Calculated properties

[LAK] CoSb3 skutterudite: volume per atom = 24.6 Å3/atom [experiment: volume = 23.05 Å³/atom (diffraction)]
[LDA] AgPd2Sn (F-43m, cubic): volume per atom = 15.9 Å3/atom
[GGA-PBEsol] alpha-Ge3N4: volume per atom = 12.5 Å3/atom
[SevenNet-0 (machine-learned potential)] ScAlO3 (R32), R3 order with 43% unlike pairs: volume per atom = 10.3 Å3/atom [experiment: ScAlO3 (Pnma): volume = 9.30 Å³/atom (293 K, diffraction)]
[LDA] WC-type TaN: volume per atom = 10.4 Å3/atom [experiment: volume = 10.78 Å³/atom (diffraction)]
[GGA-PBE] MnCoNi6 (Pmm2, orthorhombic), +1.5% uniaxial strain along [001]: volume per atom = 11.2 Å3/atom
[LDA] In2O (Pn-3m, cubic), at 2 GPa: volume per atom = 19.8 Å3/atom
[r²SCAN] SrO2 (I4/mmm, tetragonal): volume per atom = 13.9 Å3/atom [experiment: volume = 13.76 Å³/atom (diffraction)]
[MACE-MPA-0 (machine-learned potential)] MnSbSe2I (C2/m), +1.5% biaxial strain in the (001) plane: volume per atom = 28.7 Å3/atom [experiment: unstrained MnSbSe2I (C2/m): volume = 27.15 Å³/atom (153 K, diffraction)]
[SevenNet-0 (machine-learned potential)] GeSi2 (P-3m1), -1% biaxial strain in the (0001) plane: volume per atom = 21.1 Å3/atom
[GGA-PBE] orthorhombic FeS2, -1.5% biaxial strain in the (001) plane: volume per atom = 13.3 Å3/atom [experiment: unstrained FeS2 (Pnnm): volume = 13.61 Å³/atom (diffraction)]
[GGA-PBE] MnZnS2 (Cm), -0.5% biaxial strain in the (001) plane: volume per atom = 20.5 Å3/atom
[GGA-PBEsol] NbZr2TiSi8 (Amm2, orthorhombic): volume per atom = 15.3 Å3/atom
[GGA-PBEsol] TiCo (P-6m2, hexagonal): volume per atom = 13.0 Å3/atom
[PET-OMAD-S (machine-learned potential)] ordered Hf0.5Zr0.5O2 (Pc, monoclinic), at 12 GPa: volume per atom = 10.6 Å3/atom
[PET-OMat-S (machine-learned potential)] Fe2Pt3Ni3 (P4mm, tetragonal): volume per atom = 13.0 Å3/atom
[GGA-PBE] MgCu2SiTe4 (I-4, tetragonal): volume per atom = 29.0 Å3/atom
[PBE+D3(BJ)] LaGaAs (I-4m2), -1% biaxial strain in the (100) plane: volume per atom = 23.2 Å3/atom
[r²SCAN] Pd2InP (Pmn21): volume per atom = 16.9 Å3/atom
[SCAN] NbGe3 (Pm-3n): volume per atom = 16.7 Å3/atom
[GGA-PBE] fcc Mo: volume per atom = 16.0 Å3/atom [experiment: Mo (Im-3m): volume = 15.57 Å³/atom (diffraction)]
[GGA-PBE] CuNa2SbI6 (P4/m, tetragonal): volume per atom = 37.7 Å3/atom
[GGA-PBEsol] FeCoNi2 (Pmma), -1.6% biaxial strain in the (001) plane: volume per atom = 10.3 Å3/atom
[GGA-PBEsol] ordered Sn0.375Si0.625 (Cmm2, orthorhombic), +1% uniaxial strain along [100]: volume per atom = 25.0 Å3/atom